{"formula": "Ge3Si", "sg": "P63mc", "xc": "DFT (PBEsol)", "remark": "without LO-TO splitting", "maximum zone-center phonon frequency (no LO-TO splitting) [cm⁻¹]": 395}
{"formula": "AgRu", "sg": "P-6m2", "xc": "MACE-MPA-0 (machine-learned potential)", "remark": "without LO-TO splitting", "maximum zone-center phonon frequency (no LO-TO splitting) [cm⁻¹]": 161}
{"formula": "cadmium dibromide", "case": "2D sheet, biaxial strain ε∥ = +0.75%", "xc": "DFT (PBEsol)", "remark": "without LO-TO splitting", "maximum zone-center phonon frequency (no LO-TO splitting) [cm⁻¹]": 176}
{"formula": "CaMgTi2O6", "sg": "I-42m", "xc": "MACE-MPA-0 (machine-learned potential)", "remark": "without LO-TO splitting", "maximum zone-center phonon frequency (no LO-TO splitting) [cm⁻¹]": 835}
{"formula": "WMo3S8", "sg": "Pmm2", "case": "+3.6% shear strain between [100] and [010]", "xc": "PBE+D3(BJ)", "remark": "without LO-TO splitting", "maximum zone-center phonon frequency (no LO-TO splitting) [cm⁻¹]": 467}
{"formula": "ordered In0.4Ga0.6P", "sg": "R3m", "case": "P = 2 GPa", "xc": "GFN1-xTB (tight binding)", "remark": "without LO-TO splitting", "maximum zone-center phonon frequency (no LO-TO splitting) [cm⁻¹]": 394}
{"formula": "ordered AlP0.4As0.6", "sg": "R3m", "xc": "DFT (r2SCAN)", "remark": "without LO-TO splitting", "maximum zone-center phonon frequency (no LO-TO splitting) [cm⁻¹]": 461}
{"formula": "ordered Sn0.5Ge0.5O2", "sg": "Cmmm", "xc": "DFT (PBEsol)", "remark": "without LO-TO splitting", "maximum zone-center phonon frequency (no LO-TO splitting) [cm⁻¹]": 774}
{"formula": "Rb5AgTe3", "sg": "P-62m", "case": "using the K5AgTe3 cell parameters", "xc": "PET-OMat-S (machine-learned potential)", "remark": "without LO-TO splitting", "maximum zone-center phonon frequency (no LO-TO splitting) [cm⁻¹]": 139}
{"formula": "BeVN2", "sg": "P63/mmc", "xc": "MACE-MPA-0 (machine-learned potential)", "remark": "without LO-TO splitting", "maximum zone-center phonon frequency (no LO-TO splitting) [cm⁻¹]": 652}
{"formula": "Ru3Rh2NiAl6", "sg": "Immm", "xc": "SevenNet-l3i5 (machine-learned potential)", "remark": "without LO-TO splitting", "maximum zone-center phonon frequency (no LO-TO splitting) [cm⁻¹]": 350}
{"formula": "IrCo2NiAl4", "sg": "P4/mmm", "xc": "PET-OMat-S (machine-learned potential)", "remark": "without LO-TO splitting", "maximum zone-center phonon frequency (no LO-TO splitting) [cm⁻¹]": 420}
{"formula": "NiFeOS", "sg": "R3m", "xc": "PET-OMat-S (machine-learned potential)", "remark": "doubtful: it relaxed to a cell whose proportions differ from the given one's by over 8%; without LO-TO splitting", "maximum zone-center phonon frequency (no LO-TO splitting) [cm⁻¹]": 376}
{"formula": "Mg2Cd2STe3", "sg": "Pmm2", "xc": "PET-OMat-S (machine-learned potential)", "remark": "without LO-TO splitting", "maximum zone-center phonon frequency (no LO-TO splitting) [cm⁻¹]": 314}
{"formula": "LiMgAs", "sg": "F-43m", "case": "uniaxial [001] strain of +0.75%", "xc": "DFT (PBE)", "remark": "without LO-TO splitting", "maximum zone-center phonon frequency (no LO-TO splitting) [cm⁻¹]": 313}
{"formula": "TiRu2Al", "sg": "P4/mmm", "case": "uniaxial [001] strain of +3%, laterally clamped", "xc": "DFT (PBEsol)", "remark": "without LO-TO splitting", "maximum zone-center phonon frequency (no LO-TO splitting) [cm⁻¹]": 329}
{"formula": "MgAl2ZrO6", "sg": "P4/mmm", "xc": "MACE-MPA-0 (machine-learned potential)", "remark": "without LO-TO splitting", "maximum zone-center phonon frequency (no LO-TO splitting) [cm⁻¹]": 831}
{"formula": "MgSnN2", "sg": "R3m", "xc": "DFT (PBEsol)", "remark": "without LO-TO splitting", "maximum zone-center phonon frequency (no LO-TO splitting) [cm⁻¹]": 663}
{"formula": "gamma-indium(II) selenide", "case": "+1% equibiaxial strain in (0001)", "measured": "unstrained InSe (gamma (layered), R3m): highest zone-centre phonon 227 cm⁻¹ (Raman)", "xc": "rVV10", "remark": "without LO-TO splitting", "maximum zone-center phonon frequency (no LO-TO splitting) [cm⁻¹]": 207}
{"formula": "CrMoN2", "sg": "P-3m1", "xc": "DFT (PBEsol)", "remark": "without LO-TO splitting", "maximum zone-center phonon frequency (no LO-TO splitting) [cm⁻¹]": 649}
{"formula": "carbon", "sg": "Fd-3m", "measured": "highest zone-centre phonon 1332 cm⁻¹ (diamond, single crystal, Raman)", "xc": "r2SCAN+rVV10", "remark": "without LO-TO splitting", "maximum zone-center phonon frequency (no LO-TO splitting) [cm⁻¹]": 1326}
{"formula": "TlGaSSe", "sg": "P-6m2", "xc": "PBE+D3(BJ)", "remark": "without LO-TO splitting", "maximum zone-center phonon frequency (no LO-TO splitting) [cm⁻¹]": 305}
{"formula": "beta-molybdenum digermanide", "case": "+1% equibiaxial strain in (001)", "xc": "DFT (PBE)", "remark": "without LO-TO splitting", "maximum zone-center phonon frequency (no LO-TO splitting) [cm⁻¹]": 257}
{"formula": "MgHgZn2Te4", "sg": "P-4m2", "case": "uniaxial [100] strain of -1.5%", "xc": "PET-OMat-S (machine-learned potential)", "remark": "without LO-TO splitting", "maximum zone-center phonon frequency (no LO-TO splitting) [cm⁻¹]": 274}
{"formula": "ordered Ca0.5Sr0.5O2", "sg": "I422", "case": "uniaxial [001] strain of +1.5%", "xc": "vdW-DF2", "remark": "without LO-TO splitting", "maximum zone-center phonon frequency (no LO-TO splitting) [cm⁻¹]": 732}
{"formula": "Ba2ZnTeO6", "sg": "Fm-3m", "case": "+2% biaxial strain in the (001) plane", "xc": "DFT (PBEsol)", "remark": "without LO-TO splitting", "maximum zone-center phonon frequency (no LO-TO splitting) [cm⁻¹]": 672}
{"formula": "BST 50/50", "sg": "Pmm2", "case": "P = 9 GPa", "xc": "DFT (PBEsol)", "remark": "without LO-TO splitting", "maximum zone-center phonon frequency (no LO-TO splitting) [cm⁻¹]": 773}
{"formula": "ordered Mg0.5Zn0.5S", "sg": "P3m1", "xc": "revPBE", "remark": "without LO-TO splitting", "maximum zone-center phonon frequency (no LO-TO splitting) [cm⁻¹]": 347}
{"formula": "wurtzite AlN", "sg": "P63mc", "case": "+1% biaxial strain in the (0001) plane, other dimensions held", "measured": "AlN (F-43m): highest zone-centre phonon 646 cm⁻¹ (film, infrared spectroscopic ellipsometry)", "xc": "DFT (PBEsol)", "remark": "without LO-TO splitting", "maximum zone-center phonon frequency (no LO-TO splitting) [cm⁻¹]": 702}
{"formula": "In2GaP3", "sg": "I-4m2", "case": "-3% biaxial strain in the (110) plane", "xc": "PET-MAD-S 1.6 (machine-learned potential)", "remark": "without LO-TO splitting", "maximum zone-center phonon frequency (no LO-TO splitting) [cm⁻¹]": 351}
{"formula": "Sn2ZrSiGe4", "sg": "Pm", "xc": "DFT (LDA)", "remark": "without LO-TO splitting", "maximum zone-center phonon frequency (no LO-TO splitting) [cm⁻¹]": 345}
{"formula": "HfNbSiGeO8", "sg": "I-4m2", "xc": "MACE-MPA-0 (machine-learned potential)", "remark": "without LO-TO splitting", "maximum zone-center phonon frequency (no LO-TO splitting) [cm⁻¹]": 951}